DFT (r2SCAN) run on Ba2OTe in P4/nmm finished: calculated largest gap near EF = 2.189 eV, calculated energy separation between the highest filled and lowest empty states = 2.189 eV [lab value: optical gap 3.0 eV (approximate value)]
DFT (PBEsol) run on SrHN in Cmcm, oxygen-for-nitrogen substitution (O_N), 1/16 substitution finished: calculated largest gap near EF = 0.982 eV, calculated energy separation between the highest filled and lowest empty states = 0.000 eV
GW (G0W0 from r2SCAN) run on CoRb₂I₄ in P2₁/m finished: calculated largest gap near EF = 3.728 eV, calculated energy separation between the highest filled and lowest empty states = 3.728 eV
hybrid DFT (HSE06) run on Al₄GaAs₃Sb₂ in I4̄m2, neutral antimony antisite on the aluminum site (Sb_Al) (site 2 of 2), 30-site supercell finished: calculated largest gap near EF = 0.550 eV, calculated energy separation between the highest filled and lowest empty states = 0.403 eV
r2SCAN0 run on Cd₄Mg₃S₄Se₃ in P1, neutral sulfur vacancy defect (Vac_S) (next to 1 Cd and 3 Mg), 28-site supercell finished: calculated largest gap near EF = 3.149 eV, calculated energy separation between the highest filled and lowest empty states = 3.149 eV
optB86b-vdW run on ScAcO₃ in Imma, neutral actinium antisite on the scandium site (Ac_Sc), 30-site supercell finished: calculated largest gap near EF = 3.700 eV, calculated energy separation between the highest filled and lowest empty states = 3.700 eV
HSE06+D3 run on POF in P2₁, neutral oxygen vacancy defect (Vac_O), 36-site supercell finished: calculated largest gap near EF = 4.228 eV, calculated energy separation between the highest filled and lowest empty states = 4.228 eV
DFT (PBEsol) run on BaMgS2O8 in R-3, Te substituting for S, 1 in 8 finished: calculated largest gap near EF = 3.175 eV, calculated energy separation between the highest filled and lowest empty states = 3.175 eV
HSE12 run on ordered In₀.₅Al₀.₅N in Cm, neutral indium vacancy defect (Vac_In) (site 3 of 3), 32-site supercell (remark: doubtful: the moment doesn't fit the electron count, so bands are partly filled on this k-mesh) finished: calculated largest gap near EF = 0.626 eV, calculated energy separation between the highest filled and lowest empty states = 0.000 eV, M_tot per cell = 2 μ_B, maximum local spin moment = 0.593 μ_B [lab value: In0.5Al0.5N (alloy, wurtzite, P63mc): optical gap 2.56 eV (film, sputtered on sapphire, degenerate n-type 10^20-10^21 cm-3, Burstein-Moss shifted)]
HISS run on KLaIn2Cl6 in R3, neutral Cl vacancy (site 1 of 2), 30-atom cell finished: calculated largest gap near EF = 2.721 eV, calculated energy separation between the highest filled and lowest empty states = 1.075 eV, M_tot per cell = 1 μ_B, maximum local spin moment = 0.176 μ_B
HSE06+D3(BJ) run on SnHf₂S₄Se₂ in P3m1, phosphorus-for-sulfur substitution (P_S) (site 4 of 4), 1/16 substitution (remark: doubtful: a missing or small moment may come from starting with too little spin, or none) finished: calculated largest gap near EF = 0.914 eV, calculated energy separation between the highest filled and lowest empty states = 0.000 eV, M_tot per cell = 0.000 μ_B, maximum local spin moment = 0.000 μ_B
TASK run on As₂Se₃ in C2/m, tellurium-for-arsenic substitution (Te_As) (3-fold site), 12.5% Te doping finished: calculated largest gap near EF = 0.449 eV, calculated energy separation between the highest filled and lowest empty states = 0.000 eV [lab value: undoped As2Se3 (phase not stated): optical gap 1.78 eV (single crystal, 298 K, photon energy where absorption coefficient is 100 cm-1)]
DFT (LDA) run on InGaAl4Sb6 in Pm, neutral In-on-Sb antisite (site 6 of 6), 48-atom cell finished: calculated largest gap near EF = 0.373 eV, calculated energy separation between the highest filled and lowest empty states = 0.000 eV
DFT (r2SCAN) run on scheelite-type CaMoO4 in I41/a, H substituting for O, 1 in 16 finished: calculated largest gap near EF = 2.771 eV, calculated energy separation between the highest filled and lowest empty states = 0.917 eV [lab value: undoped CaMoO4 (I41/a): band gap 3.87 eV (powder, optical band gap)]
DSH run on MgLa2TiO6 in C2/m, neutral O vacancy (5-fold site), 30-atom cell finished: calculated largest gap near EF = 3.631 eV, calculated energy separation between the highest filled and lowest empty states = 2.227 eV
hybrid DFT (HSE06) run on SnZn₂Se₄ in I4̄2m, titanium-for-tin substitution (Ti_Sn), 1/5 substitution finished: calculated largest gap near EF = 2.308 eV, calculated energy separation between the highest filled and lowest empty states = 2.308 eV
hybrid DFT (HSE06) run on GeSi₂ in P6₃/mmc, gallium-for-silicon substitution (Ga_Si) (next to 4 Si), 1/24 substitution finished: calculated largest gap near EF = 0.456 eV, calculated energy separation between the highest filled and lowest empty states = 0.000 eV
B1WC run on AlIn₃As₂Sb₂ in Pmm2 finished: calculated largest gap near EF = 0.496 eV, calculated energy separation between the highest filled and lowest empty states = 0.496 eV
rVV10 run on ordered WS₀.₂₅Te₁.₇₅ in Cm finished: calculated largest gap near EF = 0.561 eV, calculated energy separation between the highest filled and lowest empty states = 0.561 eV
GFN1-xTB (tight binding) run on ordered W₀.₂₅Mo₀.₇₅Se₂ in Imm2 (remark: doubtful: it relaxed to a cell whose proportions differ from the given one's by over 8%) finished: calculated largest gap near EF = 1.106 eV, calculated energy separation between the highest filled and lowest empty states = 1.106 eV
hybrid DFT (HSE06) run on brownmillerite-type In₂Sr₂O₅, phosphorus-for-oxygen substitution (P_O) (site 1 of 3), 1/20 substitution (remark: doubtful) finished: calculated largest gap near EF = 1.322 eV
HSEsol run on GaIn₃P₃As in P3m1 finished: calculated largest gap near EF = 0.770 eV, calculated energy separation between the highest filled and lowest empty states = 0.770 eV
hybrid DFT (HSE06) run on Ti₂ScLiO₆ in Pmc2₁ finished: calculated largest gap near EF = 4.955 eV, calculated energy separation between the highest filled and lowest empty states = 4.955 eV
r2SCAN+D3(BJ)-ATM run on Cu₂LuLaO₂Se₂ in P4mm, phosphorus-for-oxygen substitution (P_O), 1/8 substitution finished: calculated largest gap near EF = 0.822 eV, calculated energy separation between the highest filled and lowest empty states = 0.000 eV
r2SCAN+rVV10 run on montebrasite (LiHAlPO₅), neutral lithium antisite on the aluminum site (Li_Al) (site 1 of 2), 36-site supercell finished: calculated largest gap near EF = 6.550 eV, calculated energy separation between the highest filled and lowest empty states = 0.000 eV
GW (G0W0 from HSE06) run on enargite Cu₃AsS₄ finished: calculated largest gap near EF = 0.755 eV, calculated energy separation between the highest filled and lowest empty states = 0.725 eV [lab value: band gap 1.24 eV]
HLE16 run on CdZnSeTe in R3m finished: calculated largest gap near EF = 1.030 eV, calculated energy separation between the highest filled and lowest empty states = 1.030 eV
B1WC run on ZnCd₂S₂Se in Cm, neutral cadmium antisite on the zinc site (Cd_Zn) (site 1 of 2), 24-site supercell finished: calculated largest gap near EF = 1.776 eV, calculated energy separation between the highest filled and lowest empty states = 1.776 eV
DFT (r2SCAN) run on 3R-MoS₂, vanadium-for-molybdenum substitution, 1/12 substitution finished: calculated largest gap near EF = 0.792 eV, calculated energy separation between the highest filled and lowest empty states = 0.000 eV
revM11 run on Al₃In₂PAs₄ in R3m finished: calculated largest gap near EF = 5.820 eV, calculated energy separation between the highest filled and lowest empty states = 5.820 eV
hybrid DFT (HSE06) run on SnHgAg₂S₂Te₂ in C2 finished: calculated largest gap near EF = 0.603 eV, calculated energy separation between the highest filled and lowest empty states = 0.603 eV
hybrid DFT (HSE06) run on Ba3In2WO9 in P-3m1, neutral In-on-Ba antisite (site 2 of 2), 45-atom cell finished: calculated largest gap near EF = 1.752 eV, calculated energy separation between the highest filled and lowest empty states = 1.752 eV, M_tot per cell = 1 μ_B, maximum local spin moment = 0.207 μ_B